{"formula": "trigonal WSnS4", "sg": "No. 164", "case": "neutral tin vacancy, 48-atom cell, from the pure elements", "xc": "PBEsol", "remark": "doubtful: it includes the strain energy of another functional's geometry", "formation energy [eV]": 2.67}
{"formula": "tetragonal AuAg3", "sg": "No. 139", "case": "indium on the gold site, 1 in 8", "xc": "HSE06", "density of states within about 0.4 eV of the Fermi level [states/eV per atom]": 0.234}
{"formula": "tetragonal Mg3Zr4", "sg": "No. 139", "xc": "PET-MAD-S 1.6 (machine-learned potential)", "formation energy [eV/atom]": 0.00}
{"formula": "trigonal NbFe8Al3", "sg": "No. 156", "case": "neutral iron vacancy (site 4 of 4), 36-atom cell, from the pure elements", "xc": "SevenNet-l3i5 (machine-learned potential)", "formation energy [eV]": 1.06}
{"formula": "tetragonal Y4HfRh5(110) slab", "sg": "No. 123", "case": "7.0 Å film", "xc": "r2SCAN+D3(BJ)", "density of states within about 0.2 eV of the Fermi level [states/eV per atom]": 0.642}
{"formula": "monoclinic ThTl2Au2Te4", "sg": "No. 12", "case": "cadmium on the thallium site, 1 in 8", "xc": "PBEsol", "remark": "doubtful: a label or description may not fit the structure that was computed", "mean distance from the doped site to its 9 nearest neighbours [Å]": 3.260}
{"formula": "hexagonal Fe2Ge", "sg": "No. 189", "case": "chromium on the iron site (12-fold site), 1 in 18", "xc": "r2SCAN+rVV10", "remark": "doubtful: it includes the strain energy of another functional's geometry", "substitution energy [eV]": 0.34}
{"formula": "MnFe2Ni3", "sg": "Amm2", "case": "(110) surface, 3.7 Å film", "xc": "BLYP", "remark": "doubtful: it includes the strain energy of another functional's geometry", "surface energy [J/m2]": 1.95}
{"formula": "tetragonal BaPd2Sb2(100) slab", "sg": "No. 129", "case": "4.7 Å film", "xc": "r2SCAN+SOC", "work function [eV]": 3.49}
{"formula": "monoclinic Rb2Se5(010) slab", "sg": "No. 12", "case": "17.0 Å film", "xc": "PBEsol", "surface energy [J/m2]": 0.26}
{"formula": "tetragonal MgPd5Ag4(110) slab", "sg": "No. 123", "case": "4.5 Å film", "xc": "PBEsol", "density of states within about 0.2 eV of the Fermi level [states/eV per atom]": 0.642}
{"formula": "Ce2InGe2", "sg": "P4/mbm", "xc": "MACE-MPA-0 (machine-learned potential)", "volume [Å³/atom]": 24.5, "measured": "volume 25.06 Å³/atom (diffraction)"}